| crystal | space group | theory | remark | result | measured |
|---|---|---|---|---|---|
| tetragonal perovskite TiSnO₃ | P4mm | r²SCAN | - | calculated band gap 1.25 eV | TiSnO3 (R-3): band gap = 1.82 eV (powder, diffuse reflectance) |
| (201)-oriented Ag₈InAl₆TcF₃₂ surface | P1̄ | r²SCAN | perhaps lowered by a distortion | surface energy 0.51 J/m² | - |
| SrMgSi | P4/nmm | r²SCAN | - | density 3.00 g/cm³; energy above competing phases -76 meV/atom; cohesive energy 3.20 eV/atom; states at Fermi level 0.03 per eV per atom | - |
| YScGe₃ | P6₃/mmc | r²SCAN | - | shear modulus 31 GPa; Young's modulus 82 GPa | - |